| Formula | Space group | System | Functional | Remark | Result | experiment |
|---|---|---|---|---|---|---|
| AlGaN₂ | P4/mmm, No. 123 | (001) in-plane biaxial strain of +0.8% | SCAN | - | volume 9.0 Å³ per atom | - |
| SnSi₄C₅ | P3m1, No. 156 | (0001) in-plane biaxial strain of -1.2% | GFN1-xTB (tight binding) | - | theoretical smallest direct gap 2.680 eV | - |
| fluorite-type strontium dichloride | Fm3̄m, No. 225 | (001) in-plane biaxial strain of -2% | PBEsol | without LO-TO splitting | highest zone-center phonon 196 cm⁻¹ | - |
| Bi₂SnS₂Te₂ | I4̄m2, No. 119 | - | PBEsol | doubtful: it includes the strain energy of another functional's geometry | formation energy -0.14 eV per atom | - |
| Janus SnSSe | P3m1, No. 156 | pressure: 1 GPa | PBE+D3(BJ) | - | change in volume -3.061 % | - |
| Al8Te2Se3S3 | P3m1 | on the lattice of Ga8Te2Se3S3 | PBE+D3(BJ) | - | mean distance to the nearest neighbour 2.462 Å; mean distance from the Al site to its 4 nearest neighbours 2.489 Å | - |
| Fe₂Pt₃Co₃ | R3m, No. 160 | - | r2SCAN | - | density of states within about 0.2 eV of the Fermi level 0.801 states/eV per atom; spin polarisation near the Fermi level -59.31 %; largest spin moment on one atom 3.121 μB | - |
| HfAl₂SrO₆ | Imm2, No. 44 | -3% [100] uniaxial strain | SevenNet-0+D3(BJ) (machine-learned potential) | - | energy relative to the unstrained cell 7.653 meV/atom; uniaxial stress, positive in tension -8.066 GPa | - |
| Pd2TeSe | P-6m2 | at 1 GPa | PBEsol | - | volume 23.0 Å³ per atom | - |
| TiZrN₂ | R3̄m, No. 166 | - | PBE | - | density of states within about 0.2 eV of the Fermi level 0.409 states/eV per atom; mean Fermi velocity 6.647 10⁵ m/s | - |
| TiWO5 | I4mm | at 20 GPa | r2SCAN+rVV10 | - | volume 14.2 Å³ per atom | - |
| BAlAsSb | R3m, No. 160 | - | PBE | - | volume 21.2 Å³ per atom | - |
| cadmium(II) oxide | P4₂/mnm, No. 136 | - | WC | - | volume 17.0 Å³ per atom | CdO (Fm-3m): volume 12.95 Å³/atom (diffraction) |
| PbCd2Te3 | P3m1 | - | HSE06 | - | theoretical band gap 1.64 eV | - |
| iron distannide | Fmmm, No. 69 | - | MACE-MPA-0 (machine-learned potential) | - | volume 19.0 Å³ per atom | FeSn2 (I4/mcm): volume 18.97 Å³/atom (diffraction) |
| Ti₇C₃N₄ | I4mm, No. 107 | - | r2SCAN | - | density of states within about 0.4 eV of the Fermi level 0.311 states/eV per atom | - |
| Zn₂BaF₆ | P3̄m1, No. 164 | - | PBEsol | - | electron effective mass 0.61 electron masses | - |
| GeZrN₂ | P4/mmm, No. 123 | - | PBEsol | - | density of states within about 0.2 eV of the Fermi level 0.392 states/eV per atom; mean Fermi velocity 7.016 10⁵ m/s; shear modulus (Hill average) 82.44 GPa; Young's modulus (Hill average) 217.3 GPa; elastic constant C11 346.4 GPa; elastic constant C12 144.8 GPa | - |
| TiHfN₂ | P4/mmm, No. 123 | +1.6% [110] uniaxial strain | r2SCAN | without LO-TO splitting | highest zone-center phonon 573 cm⁻¹ | - |
| Bi₂Al₂Li₃ | C2/m, No. 12 | (010) in-plane biaxial strain of -1% | PBE | - | density of states within about 0.2 eV of the Fermi level 0.212 states/eV per atom | - |
| A15 V₃Ge | Pm3̄n, No. 223 | +3% [111] uniaxial strain | r2SCAN | - | volume 13.4 Å³ per atom | unstrained V3Ge (Pm-3n): volume 13.61 Å³/atom (diffraction) |
| NbZrSr₂O₆ | P4/mmm, No. 123 | pressure: 8 GPa | SevenNet-0 (machine-learned potential) | - | volume 13.6 Å³ per atom | - |
| PdCo | P4/mmm, No. 123 | (001) in-plane biaxial strain of +2% | PBEsol | - | strain normal to the (001) plane -2.253 % | - |
| Rb₂Cs₂NCl | Pm, No. 6 | - | PBE+D3(BJ) | doubtful: it includes the strain energy of another functional's geometry | formation energy -0.36 eV per atom | - |
| Pd₂MnBa | P4/mmm, No. 123 | at the lattice parameters of BaMnAu₂ | PBE | - | magnetic moment 1.14 μB per atom | - |
| MnSe₂O₆ | P2₁/c, No. 14 | uniaxial ε_[001] = +3%, ε⊥ = 0 | LAK | - | magnetic moment 0.33 μB per atom | - |
| Nb₅Ti₂ | C2/m, No. 12 | (001) in-plane biaxial strain of -1% | PBE | - | longest distance from Nb to its first shell of neighbours 3.401 Å; strain normal to the (001) plane 1.129 % | - |
| Ge₃SiC₂ | P3m1, No. 156 | - | GFN1-xTB (tight binding) | without LO-TO splitting | highest zone-center phonon 689 cm⁻¹ | - |
| SnGe₂O₆ | C222, No. 21 | pressure: 2.5 GPa | rigid-ion Morse (force field) | - | volume 18.7 Å³ per atom | - |
| TiHfSe₂Te₂ | - | isolated sheet, uniaxial ε = +0.5% along the shortest lattice translation | PBEsol | doubtful | work function 4.92 eV | - |
| MnFeNi6 | P4/mmm | -3.6% biaxial strain in the (001) plane | PBEsol | - | strain normal to the (001) plane 3.864 % | - |
| Pd₄SiGe₃ | Pm, No. 6 | - | r2SCAN | - | volume 15.8 Å³ per atom | - |